formula	space group	case	measured	functional	average volume per atom [Å³/atom]
monoclinic germanium oxide	C2/c	-	GeO2 (P42/mnm): volume = 9.21 Å³/atom (diffraction)	DFT (PBE)	16.6
Ba2SnTiO6	Fm-3m	at 5 GPa	-	PET-OMat-S+D3(BJ) (machine-learned potential)	13.2